DFT results

A neutral O vacancy (2-fold site) in In2Mn2O7 (space group Fd-3m) (44-atom cell, from the pure elements) was studied in DFT-PBE, where its energy of formation equals 2.65 eV.
In experiments on La2Zn6Ge3 (P-62m), the volume is 19.41 Å³/atom (diffraction). La2Zn6Ge3 (space group P-62m) was studied in DFT-PBEsol, where its atomic volume equals 18.6 Å3/atom.
Within hybrid DFT (HSE06), the (001) surface of Ba5P4 (space group Pnma) (8.4 Å film) is found to have an IP of 2.45 eV.
Within PET-OMat-S+D3(BJ) (machine-learned potential), the (11-20) face of GaAlO3 (space group R3c) (film 4.9 angstroms in thickness) is found to have a specific surface energy of 1.86 J m-2.
The (001) surface of InGaAlN3 (space group P21) (9.8 Å film) was studied in DFT-PBEsol, where its IP equals 6.15 eV.
Within DFT-PBE, the point defect Si(Al) in Cu2InAlO4 (space group P-3m1) (1 of 4 replaced) is found to have a ΔE_sub of 2.99 eV.
The point defect P(C) (site 2 of 5) in Ta2Si3C5 (space group Cm) (1 of 15 replaced) was studied in DFT-PBE, where its lattice parameter a equals 5.583 Å, its lattice constant b equals 3.224 Å, its unit-cell edge length c equals 13.92 Å, its average distance from the dopant site to its 4 nearest neighbors equals 2.315 Å and its relative variation of the volume per atom equals 3.076 %.
Within PBE+D2, a thin (110)-oriented layer of InSb (ca. 9 Å thick) is found to have an IP of 4.56 eV.
Within PW91, the (10-10) face of hexagonal NiSe (space group P6_3/mmc) (film 12.5 angstroms in thickness) is found to have an electron work function of 5.00 eV.
Ag substituting for Pd in Pd2Al3 (space group C2/m) (under -1.5% of biaxial strain in the (11-20) plane, 1 in 12) was studied in revPBE (remark: doubtful: it includes the strain energy of another functional's geometry), where its ΔE_sub equals 1.84 eV.
The point defect Vac(C)⁰ in SiC (space group P6_3/mmc) (in the silicon-rich limit, using a cell of 48 atoms) was studied in DFT-PBE, where its energy of formation equals 1.59 eV.
LaS (space group I4/mmm) was studied in DFT (r2SCAN), where its D(E) averaged from about 0.4 eV below to about 0.4 eV above EF equals 0.507 states/eV per atom and its ω_max(Γ) of the simulation cell equals 258.5 cm-1.
In experiments on GaSe (P-6m2), the ionisation energy is 5.4 eV (ultraviolet photoemission in ultrahigh vacuum). Within HSE06@PBE, a nanosheet of gamma-GaSe (4 ML) (remark: doubtful) is found to have an IP of 5.60 eV.
Within DFT (r2SCAN), a neutral Ge-on-Si antisite (next to 3 C) in Si5C4Ge (space group Cm) (30-atom cell) is found to have a D(E) averaged from about 0.4 eV below to about 0.4 eV above EF of 0.080 states/eV per atom.
Na4MnNiCl8 (space group P2/m) was studied in DFT-PBE, where its E_form equals -1.41 eV/atom.
Within DFT (r2SCAN), the (100) surface of SrZnNF (space group P4/nmm) (3.7 Å film) (remark: doubtful: it includes the strain energy of another functional's geometry) is found to have a specific surface energy of 0.77 J m-2.